1. cubic V3Si, (211) slab: DFT-PBEsol work function 4.14 eV; vs measured: V3Si (A15 (beta-tungsten structure), Pm-3n): work function 4.4 eV ((001) face, previous measurement quoted)
2. ReNiDy2O6 [P21/c, no. 14]: r2SCAN+U formation energy -2.76 eV per atom
3. ordered Ga0.5Al0.5Te [P-6m2, no. 187]: r2SCAN+rVV10 formation energy -0.43 eV per atom
4. Al2SiTe [I-42d, no. 122], gap: HSE06, wavelength: 589, thickness: 500: an independent-particle absorption spectrum (r2SCAN, shifted to HSE06's gap) calculated height of the onset of absorption above the band gap 0.93 eV, refractive index at 589 nm 3.52, birefringence at 589 nm 0.006
5. NiMnSc2O6 [P21/c], (111) surface: DFT (r2SCAN) ionization energy 5.99 eV
6. NdRb2P5O15 [Cc, no. 9]: DFT (r2SCAN) (remark: 4f moments left out) magnetic moment 0.00 μB per atom
7. Fe4Ho3Ge4 [Immm, no. 71]: DFT (r2SCAN) formation energy -0.53 eV per atom
8. Ta2Zr4C5 [C2/m, no. 12]: DFT (r2SCAN) magnetic moment 0.00 μB per atom
9. Zn2SiO4 phase III: hybrid DFT (HSE06) calculated band gap 4.71 eV; vs measured: Zn2SiO4 (willemite, R-3): band gap 5.4 eV
10. Co6Ta2B [Fm-3m, no. 225]: revTPSS density 12.28 g/cm³, states at Fermi level 0.52 per eV per atom
11. AlZnAsSe [R3m, no. 160]: hybrid DFT (HSE06) calculated band gap 2.36 eV
12. GaCo2Fe8 [C2/m, no. 12], (11-1) slab: DFT (r2SCAN) work function 3.86 eV
13. AgGa2AsSe2 [I-4m2]: r2SCAN+rVV10 volume 23.9 Å³ per atom
14. ordered AgAlSe0.5S1.5 [C2, no. 5]: DFT (r2SCAN) volume 22.0 Å³ per atom
15. NiAsO3 [P1, no. 1]: r2SCAN+DMFT at 600 K with no U on the anions, paramagnetic, at long wavelengths long-wave refractive index by DMFT 1.973
16. CuBiTe2 [Pnma, no. 62]: DFT (r2SCAN) formation energy -0.16 eV per atom; vs measured: CuBiTe2 (phase not stated): formation enthalpy -61.3 kJ/mol (298 K, EMF)